HSE06@PBE predicts that a (110)-oriented surface of HP3-silicon disulfide (12.0 Å film) has an ionization potential (IP) of 7.53 eV.
HSE06@PBE predicts that a sheet of WSeS [C2/m] (1 layer) has an ionization potential (IP) of 5.55 eV.
DFT-PBEsol predicts that a (11-20)-oriented surface of rhombohedral Pb2TeS [R-3m] (8.7 Å film) has an ionization potential (IP) of 4.73 eV.
DFT-PBE gives a (100)-oriented surface of tetragonal SnSiO4 [P-421m] (6.7 Å film) an ionization potential (IP) of 7.46 eV.
When SbNa3 (P63/mmc) is measured, the ionisation energy is 3.1 eV (film, photoelectric threshold energy, photoemission threshold). DFT-r2SCAN predicts that a (110)-oriented surface of cubic SbNa3 (8.0 Å film) has an ionization potential (IP) of 3.63 eV.
PW91 gives a (11-20)-oriented surface of CuPt-ordered In2PAs (8.5 Å film) an ionization potential (IP) of 5.10 eV.
DFT (LDA) gives a nanosheet of monoclinic Sn2S3Se [Pm] (3 layers) (remark: doubtful) an ionization potential (IP) of 6.38 eV.
DFT-PBE predicts that a (0001)-oriented surface of rhombohedral AgCu3O2 [R-3m] (12.3 Å film) has an ionization potential (IP) of 5.31 eV.
In the lab, GaSb (F-43m) shows an ionisation energy of 4.76 eV. WC gives a (10-10)-oriented surface of wurtzite gallium antimonide (7.5 Å film) an ionization potential (IP) of 4.60 eV.
HSE06@PBE gives the (11-20) surface of GaAlAsSb [R3m] (6.3 Å film) an ionization potential (IP) of 5.23 eV.
DFT-HSE06 predicts that a (010)-oriented surface of monoclinic ScCu3In2O6 [C2/m] (14.8 Å film) has an ionization potential (IP) of 4.79 eV.
In the lab, SnS (Pnma) shows an ionisation energy of 4.71 eV (single crystal, 300 K, XPS). DFT-HSE06 predicts that a nanosheet of α-tin monosulfide (3 layers) has an ionization potential (IP) of 4.92 eV.
Experimentally, GeSe (orthorhombic layered, Pnma) has an ionisation energy of 5.48 eV (XPS). DFT-PBE predicts that a nanosheet of alpha-germanium selenide [Pnma] (2 layers) has an ionization potential (IP) of 4.50 eV.
DFT-PBEsol gives a (100)-oriented surface of tetragonal Hg5Se4Te [I-4m2] (4.4 Å film) an ionization potential (IP) of 5.16 eV.
DFT-r2SCAN predicts that a (11-20)-oriented surface of rhombohedral TlBiSeTe [R3m] (8.7 Å film) has an ionization potential (IP) of 4.73 eV.
r2SCAN+D3(BJ) predicts that a (11-20)-oriented surface of rhombohedral Sn2GeSi [R3m] (6.4 Å film, hydrogen-capped) has an ionization potential (IP) of 4.80 eV.